Calculated properties

PBEsol run on manganese silicide Mn5Si3 [P6_3/mcm], +1.5% (0001) biaxial strain finished: V/N = 11.1 A^3/atom; vs expt.: unstrained Mn5Si3 (P63/mcm): volume = 12.44 Å³/atom (diffraction)
PBEsol run on indium (In) [Im-3m] finished: V/N = 25.7 A^3/atom; vs expt.: In (I4/mmm): volume = 26.14 Å³/atom (diffraction)
PET-OMAD-S (machine-learned potential) run on magnesium lead oxide MgPbO2 [P4/nmm], uniaxially strained by +0.8% along [001] finished: V/N = 18.0 A^3/atom
PBEsol run on zinc aluminum oxide Zn2Al2O5 [P6_3/mmc], -2% (10-10) biaxial strain finished: V/N = 10.0 A^3/atom
PBE+D3(BJ) run on magnesium orthosilicate (Mg2SiO4) [I4/mmm], at 10 GPa finished: V/N = 8.7 A^3/atom; vs expt.: Mg2SiO4 (Pnma) at ambient pressure: volume = 10.31 Å³/atom (77 K, diffraction)
r2SCAN run on In2GaAs2Sb [Cm], -0.8% (100) biaxial strain finished: V/N = 28.2 A^3/atom
PBEsol run on lutetium scandium aluminum oxide Lu2ScAlO6 [I4/m] finished: V/N = 10.9 A^3/atom
PBE run on CoNiGeSi [Pmn2_1] finished: V/N = 12.7 A^3/atom
PBE run on PbGe2SiO8 [C2] finished: V/N = 16.4 A^3/atom
LDA run on sodium hydride Na2H [P-3m1] finished: V/N = 19.3 A^3/atom
PBEsol run on sodium iron nickel oxide Na3Fe3NiO8 [R-3m] (remark: doubtful) finished: V/N = 9.9 A^3/atom
LDA run on Li2H2OSe [Pm] finished: V/N = 11.4 A^3/atom
EAM (force field) run on face-centered cubic titanium finished: V/N = 17.9 A^3/atom; vs expt.: Ti (P63/mmc): volume = 17.66 Å³/atom (diffraction)
MACE-MPA-0 (machine-learned potential) run on C3Si [R3m] finished: V/N = 8.3 A^3/atom
SevenNet-l3i5 (machine-learned potential) run on calcium palladium arsenide CaPd2As2 [I4/mmm], +2% (001) biaxial strain finished: V/N = 19.8 A^3/atom
revTPSS run on antiperovskite Sr3PbO [Pm-3m] finished: V/N = 27.7 A^3/atom; vs expt.: volume = 27.32 Å³/atom (diffraction)